Computed values

A two-dimensional crystal of InGaS2 (on the lattice of InGaSe2) was studied in revPBE, where its calculated band-gap energy equals 0.93 eV.
As measured, Al0.25Ga0.75N (alloy) has an optical gap of 4.2 eV (film, nanostructure, 10 K, approximate absorption edge, waveguide layer in GaN quantum dot heterostructure, photoluminescence excitation). Within HSE06@PBE, Ga3AlN4 [Cm] is found to have a calculated band-gap energy of 3.48 eV.
Within RPBE, elpasolite Rb2KVF6 is found to have a calculated band-gap energy of 0.00 eV.
Co9Mn5 [P3m1] was studied in PBEsol, where its calculated band-gap energy equals 0.00 eV.
Experiment gives Mg0.5Zn0.5O (alloy) a band gap of 4.5 eV (film, metastable solid solution). Within PBE+D3, MgZnO2 [P3m1] (P3m1 order with 33% unlike pairs) is found to have a calculated band-gap energy of 1.77 eV.
ScTaO4 [Cmc21] (+2.4% uniaxial strain along [100]) was studied in r²SCAN, where its calculated band-gap energy equals 4.16 eV.
When Si0.5Ge0.5 (alloy, amorphous) is measured, the optical gap is 1.45 eV (film, hydrogenated a-Si,Ge:H, about 50 at.% Ge, glow discharge, Tauc plot). Within B3PW91, SiGe [Pmma] (+5.4% shear strain between [010] and [100]) is found to have a calculated band-gap energy of 1.11 eV.
Within r²SCAN, Cd3ZnS3Se [Pm] (+1.5% uniaxial strain along [010]) is found to have a calculated band-gap energy of 1.64 eV.
HfTiGe2 [P21/m] (on the lattice of HfTiSi2) was studied in SCAN, where its calculated band-gap energy equals 0.00 eV.
Measurements on unstrained SiC (3C, F-43m) find a band gap of 2.2 eV (298 K). beta-SiC (+1.5% biaxial strain in the (111) plane) was studied in PBE+D3, where its calculated band-gap energy equals 1.27 eV.
Experimentally, In0.5Ga0.5N (alloy, wurtzite, P63mc) has a band gap of 1.75 eV (film, 295 K, optical absorption). InGaN2 [P3m1] was studied in HSE06, where its calculated band-gap energy equals 1.23 eV.
PbSi4C5 [R3m] was studied in HSE06, where its calculated band-gap energy equals 0.99 eV.
W2Se3Te [P3m1] (at 8 GPa) was studied in LDA (VWN), where its calculated band-gap energy equals 0.45 eV.
Experiment gives SnS2 (P-3m1) a band gap of 2.28 eV (single crystal, 300 K, indirect, XPS and IPES). Within GW (G0W0 from PBE), 2H-SnS2 is found to have a calculated band-gap energy of 2.14 eV.
Within LDA, Ni6GaSi [P4/mmm] (+2% uniaxial strain along [110], other dimensions held) is found to have a calculated band-gap energy of 0.00 eV.
Within r²SCAN, Mg2GeSnN4 [Pc] (+1% biaxial strain in the (001) plane) is found to have a calculated band-gap energy of 2.01 eV.
LuAgS2 [I41/amd] (-1.6% biaxial strain in the (100) plane) was studied in HSE06@PBE, where its calculated band-gap energy equals 1.81 eV.
Within PBE, Li16Nb2N8O [R-3] is found to have a calculated band-gap energy of 3.46 eV.
Measurements on unstrained SrHfO3 (cubic perovskite, Pm-3m) find a band gap of 6.1 eV. Within HSE06@PBE, SrHfO3 [Cmcm] (-1% uniaxial strain along [100]) is found to have a calculated band-gap energy of 5.72 eV.
Within LDA, Ga2TeS [R-3m] (+1% biaxial strain in the (10-10) plane, other dimensions held) is found to have a calculated band-gap energy of 0.00 eV.
ZrHfSi2 [Pmmm] was studied in revPBE, where its calculated band-gap energy equals 0.00 eV.
Within HSE06@PBE, BaSr2P2O8 [R-3m] (+1.5% biaxial strain in the (0001) plane) is found to have a calculated band-gap energy of 6.91 eV.
In experiments on unstrained Au2Pb (Fd-3m), the band gap is 0 eV (a metal, no gap). Au2Pb [Fd-3m] (-0.8% biaxial strain in the (001) plane) was studied in r²SCAN, where its calculated band-gap energy equals 0.00 eV.
As measured, unstrained SiO2 (phase not stated) has a band gap of 8.8 eV. β-cristobalite SiO2 [Fd-3m] (-1.2% uniaxial strain along [111]) was studied in LDA, where its calculated band-gap energy equals 6.67 eV.
PbSi3C3Sn [P3m1] (on the lattice of GeSi3C3Sn) was studied in LAK, where its calculated band-gap energy equals 0.00 eV.
Within PBE+D3(BJ), MoReS3Se [Pmm2] (+3.6% shear strain between [001] and [100]) is found to have a calculated band-gap energy of 0.00 eV.
Measurements on unstrained Ta2O5 (phase not stated) find a band gap of 4.0 eV (approximate). Ta2O5 [C2/m] (+0.8% uniaxial strain along [010]) was studied in HSE06@PBE, where its calculated band-gap energy equals 4.96 eV.
In experiments on unstrained CaCd2P2 (P-3m1), the band gap is 1.58 eV (powder, photoluminescence). Within HSE06@PBE, CaCd2P2 [P-3m1] (+1.6% uniaxial strain along [11-20]) is found to have a calculated band-gap energy of 1.61 eV.
Within r²SCANh, MgCd2SSe2 [P-3m1] is found to have a calculated band-gap energy of 1.42 eV.
As measured, BaTiO3 (P4mm) has a band gap of 3.3 eV (n-type). Within GW (G0W0 from PBE), tetragonal perovskite BaTiO3 is found to have a calculated band-gap energy of 3.36 eV.
Within PBE+U, perovskite CsCdF3 is found to have a calculated band-gap energy of 3.24 eV.
Pb3Si [R3m] (on the lattice of Sn3Si) was studied in optB88-vdW, where its calculated band-gap energy equals 0.00 eV.